r²SCAN+D4 run on zinc-blende BeO finished: bulk modulus = 223 GPa [experimental value: BeO (wurtzite, P63mc): bulk modulus 224.4 GPa (298 K, adiabatic, Hill average from single-crystal constants, ultrasonic pulse)]
GGA-PBEsol run on WMoO4 (P-6m2) finished: computed smallest direct gap = 1.319 eV
GGA-PBEsol run on InScN2 (Cm) finished: formation energy = -0.9 eV per atom
DFT-LDA run on InAuPdSn (F-43m) finished: volume = 19 Å³ per atom
EAM (force field) run on CuAl5 (R-3c) finished: shear modulus (Hill average) = 32.44 GPa, Young's modulus (Hill average) = 87.02 GPa, elastic constant C11 = 149.8 GPa, elastic constant C12 = 77.67 GPa, elastic constant C13 = 63.01 GPa, elastic constant C33 = 123.7 GPa
GGA-PBE run on Ge2Se3S, sheet, with the lattice vectors of Sn2Se3S finished: ionization potential = 6.3 eV
GGA-PBEsol run on Mo (Fm-3m) finished: volume = 16 Å³ per atom [experimental value: Mo (Im-3m): volume 15.59 Å³/atom (diffraction)]
PW91 run on L10 NiFe finished: density of states within about 0.2 eV of the Fermi level = 0.591 states/eV per atom, mean Fermi velocity = 4.808 10⁵ m/s, spin polarisation near the Fermi level = -43.89 %, largest spin moment on one atom = 2.749 μB [experimental value: Fe0.5Ni0.5 (alloy, Fm-3m): ordered moment 2.54 μB (single crystal, for Fe, 300 K, disordered, neutron scattering)]